First-principles data

Formula & Symmetry & System & expt. & Functional & Remark & Highest zone-center phonon frequency [cm-1] \\
\hline
ordered Mg₀.₅Zn₀.₅PbBr₄ & C2/m & - & - & HSE06+D3(BJ) & without LO-TO splitting & 231 \\
RuCu₄Al₃ & P3m1 & - & - & MACE-MPA-0 (machine-learned potential) & without LO-TO splitting & 314 \\
BeTe & R-3m & - & BeTe (F-43m): highest zone-centre phonon 461 cm⁻¹ (film, Raman scattering) & rev-vdW-DF2 & without LO-TO splitting & 465 \\
stannite-type Cu₂ZnSnS₄ & - & -1.5% uniaxial strain along [100] & unstrained Cu2ZnSnS4 (I-4): highest zone-centre phonon 352 cm⁻¹ (single crystal, polarised Raman scattering) & GGA-PBEsol & without LO-TO splitting & 345 \\
ordered In₀.₂₅Ga₀.₇₅As & Pmm2 & -1% biaxial strain in the (010) plane & - & r²SCAN & without LO-TO splitting & 269 \\
Cs₂ZnSnCl₆ & Fm-3m & - & - & GGA-PBEsol & without LO-TO splitting & 271 \\
ScMnPb & P63/mmc & - & - & HSE & doubtful; without LO-TO splitting & 193 \\
NiSn & P6₃/mmc & - & - & BLYP & without LO-TO splitting & 202 \\
ordered GaP₀.₂₅As₀.₇₅ & P-4m2 & - & - & PET-OMAD-S (machine-learned potential) & without LO-TO splitting & 342 \\
ordered FrBr₀.₇₅I₀.₂₅ & Cmmm & - & - & r²SCAN & without LO-TO splitting & 77 \\
ordered In₀.₇₅Ga₀.₂₅As₀.₂₅Sb₀.₇₅ & Pm & on the lattice of In3GaPSb3 & - & PET-OMat-S (machine-learned potential) & without LO-TO splitting & 205 \\
RbBiS₂ & R3m & - & - & GGA-PBEsol & without LO-TO splitting & 250 \\
Ta₃FeRh₂ & P4/mmm & - & - & GGA-PBEsol & without LO-TO splitting & 197 \\
Rb₂CsNbO₄ & I-42m & - & - & GGA-PBEsol & without LO-TO splitting & 798 \\
InAlO₃ & R32 & - & - & r²SCAN & without LO-TO splitting & 693 \\
ordered In₀.₂Al₀.₈P & R3m & - & - & HSE & without LO-TO splitting & 481 \\
full-Heusler TiFe₂Sn & - & +5.4% shear strain between [001] and [110] & - & DFT-LDA & without LO-TO splitting & 287 \\
K₂PbBr₄ & C2/m & - & - & r²SCAN & without LO-TO splitting & 138 \\
Ti₃S₂Se₃Te & P3m1 & +3.6% shear strain between [11-20] and [1-100] & - & rVV10 & without LO-TO splitting & 333 \\
HgAl2 & Fm-3m & - & - & HSE12+SOC & without LO-TO splitting & 237 \\
ordered Hg₀.₈Cd₀.₂Se₀.₂Te₀.₈ & R3m & +2.4% shear strain between [11-20] and [0001] & - & PET-OMat-S+D3(BJ) (machine-learned potential) & without LO-TO splitting & 160 \\
ordered Mg₀.₂₅Hg₀.₇₅S & P-43m & - & - & GGA-PBEsol & without LO-TO splitting & 327 \\
Ag2ZnIn & Cmmm & - & - & MACE-MPA-0 (machine-learned potential) & without LO-TO splitting & 153 \\
PbBi₂HfO₆ & R3 & - & - & r²SCAN & without LO-TO splitting & 613 \\